{"formula": "Ba3Er2P4S16", "sg": "Pbcn, orthorhombic", "xc": "BLYP", "unit cell dimension a [Å]": 19.958, "b-axis length [Å]": 10.662, "lattice constant c [Å]": 13.024, "lab value": "a = 19.078, b = 10.241, c = 12.568 Å (293 K, diffraction, on the paper's own axes)"}
{"formula": "CrB-type yttrium monosilicide", "xc": "r2SCAN+D3", "enthalpy of formation [eV atom⁻¹]": -0.94, "lab value": "formation enthalpy = -135 kJ/mol (298 K)"}
{"formula": "silicon", "xc": "HSEsol", "computed band-gap energy [eV]": 1.04, "lab value": "band gap = 1.1 eV (diamond structure, 0 K)"}
{"formula": "LiBa4Ta3O12", "sg": "P63mc", "xc": "r2SCANh", "unit cell dimension a [Å]": 5.787, "lattice constant c [Å]": 19.107, "lab value": "a = 5.802, c = 19.085 Å (8H perovskite)"}
{"formula": "sodium metaborate", "sg": "R-3c, rhombohedral", "xc": "r2SCAN", "atomization energy per atom [eV atom⁻¹]": 5.66}
{"formula": "tetragonal lead tungstate", "xc": "B3LYP", "isotropic shear modulus [GPa]": 23.3, "Young's modulus of a randomly oriented polycrystal [GPa]": 62.5, "Poisson's ratio (polycrystalline average)": 0.343, "C11 [GPa]": 99.9, "C12 [GPa]": 59.1, "C13 [GPa]": 48.7}
{"formula": "chromium tetraphosphide", "sg": "C2/c, monoclinic", "xc": "r2SCAN+rVV10", "unit cell dimension a [Å]": 5.179, "b-axis length [Å]": 10.811, "lattice constant c [Å]": 5.880, "unit-cell angle β [deg]": 111.05, "lab value": "a = 5.191, b = 10.76, c = 5.771 Å (on the paper's own axes)"}
{"formula": "hexagonal close-packed rhenium", "xc": "PBE", "unit cell dimension a [Å]": 2.775, "lattice constant c [Å]": 4.484, "lab value": "a = 2.761, c = 4.458 Å (hcp, 298 K, average of several determinations)"}
{"formula": "thallium bismuth sulfide", "sg": "R-3m, rhombohedral", "case": "cell and ions relaxed in r2SCAN+rVV10", "xc": "evGW0", "computed band-gap energy [eV]": 0.97, "lab value": "band gap = 0.4 eV"}
{"formula": "A15 vanadium-gallium", "sg": "Pm-3n, cubic", "xc": "rev-vdW-DF2", "unit cell dimension a [Å]": 4.751, "lab value": "a = 4.816 Å (A15)"}
{"formula": "2H-molybdenum diselenide", "case": "cell and ions relaxed in r2SCAN+rVV10", "xc": "DD-RSH-CAM with spin-orbit coupling", "computed band-gap energy [eV]": 1.35, "lab value": "band gap = 1.1 eV (2H, bulk, indirect)"}
{"formula": "MnP-type chromium arsenide", "xc": "SCAN", "μ_spin(Cr) [Bohr magnetons]": 2.75, "μ_spin(As) [Bohr magnetons]": 0.00, "lab value": "ordered moment = 1.67 μB (MnP type, for Cr, double helix)"}